DFT results

Al3Mn4Hf2C3 [Cmcm]
functional: DFT-r2SCAN
largest local moment: 2.22 μ_B
saturation magnetization: 0.00 T
abs(P(EF)): 0.00 %
energy advantage of parallel spin alignment over the best alternative arrangement: -42 meV per magnetic atom

VCrO4 [P4_1]
functional: r²SCAN+U
D_calc: 4.62 g/cm3
energy above the convex hull of competing phases: 43 meV per atom

GeSe2S [P3221]
functional: DFT-HSE06
calculated smallest valence-to-conduction band separation at the same k-point: 2.58 eV

SnPb5O8 [P2/m], light: 450, lifetime: 1, gap: G0W0, bands: semilocal
functional: G0W0 from r²SCAN, with r²SCAN's spin-orbit correction
calculated band gap Eg in the photovoltaic cell: 2.88 eV

Ga3Ti13B20 [P-6m2]
functional: DFT-r2SCAN
D_calc: 4.88 g/cm3
energy above the convex hull of competing phases: 6 meV per atom
E_coh per atom: 6.38 eV atom⁻¹
D(EF): 0.18 per eV per atom

InAuPbO5 [Ccce]
functional: r²SCAN+rVV10
V/N: 12.1 Å³/atom

Ag2ZnCoS3 [Cc]
functional: HSE06+D3
calculated electronic band gap: 2.19 eV

GaF3 [P6_322]
functional: r²SCAN+U
magnetic moment: 0.00 Bohr magnetons per atom

HfY3SrN5 [P3m1]
functional: DFT-r2SCAN
D_calc: 6.83 g/cm3
energy above the convex hull of competing phases: 110 meV per atom
E_coh per atom: 6.16 eV atom⁻¹

Sn5Mn8Ti3 [Pm-3m]
functional: DFT-r2SCAN
modulus of rigidity (G): 35 GPa
modulus of elasticity: 92 GPa

FeTeSe [Pmn2_1]
functional: DFT-r2SCAN
E_f: -0.16 eV atom⁻¹

WBO4 [Amm2]
functional: r²SCAN+U
E_f: -2.21 eV atom⁻¹

Rh3FeO6 [R3]
functional: DFT-r2SCAN
D_calc: 7.29 g/cm3
E_coh per atom: 4.87 eV atom⁻¹

beta-Fe2O5P
functional: DFT-HSE06
largest local moment: 3.84 μ_B
saturation magnetization: 0.00 T
energy advantage of parallel spin alignment over the best alternative arrangement: -50 meV per magnetic atom
expt.: Fe2O5P (Pnma): ordered moment = 4.22 μB (for Fe, the larger of two iron sites, at 12.1 K)

Bi6ZnNa [R-3m]
functional: DFT-r2SCAN
V/N: 33.7 Å³/atom

Bi2Ge2O7 [Fd-3m]
functional: SCAN
modulus of rigidity (G): 86 GPa
modulus of elasticity: 225 GPa